Simulation summary

Formula, Space group, Case, Method, Remark, Result, lab value
Cu₇Ge, Fm3̄m, -, r2SCAN, -, λ_ep 0.208; conduction-electron mean free path at 300 K 19.36 nm, -
W₂Mo, Cmme, -, PBEsol, -, λ_ep 0.329; conduction-electron mean free path at 300 K 14.34 nm, -
ScCuIn, F-43m, -, r2SCAN, doubtful: two programs disagree under PBEsol, λ_ep 0.555, -
Ag₃Pd, Pm3̄m, -, PBEsol, -, λ_ep 0.096; conduction-electron mean free path at 300 K 51.22 nm, -
Cu₂WV, Cmmm, cell parameters taken from VWIr₂, r2SCAN, -, λ_ep 0.771; conduction-electron mean free path at 300 K 2.842 nm, -
VTaGe₂Si₂, Amm2, -, r2SCAN, -, λ_ep 0.287; conduction-electron mean free path at 300 K 10.79 nm, -
MoWNb₂C₄, Cm, -, r2SCAN, -, λ_ep 0.770; conduction-electron mean free path at 300 K 2.752 nm, -
TaNbTiN3, Amm2, on the lattice of TaNbVN3, r2SCAN, -, λ_ep 0.340; conduction-electron mean free path at 300 K 5.076 nm, "unstrained TaNbTiN3 (alloy, Fm-3m): electron–phonon coupling constant 0.61 (by McMillan's formula, McMillan formula from Tc and calorimetric Debye temperature)"